Calculated properties

Q: What does r²SCAN+rVV10 give for C2H9NO6P2 in P-1?
A: The volume is 8.7 A^3/atom.
When it is measured, the volume is 9.01 Å³/atom (296 K, diffraction).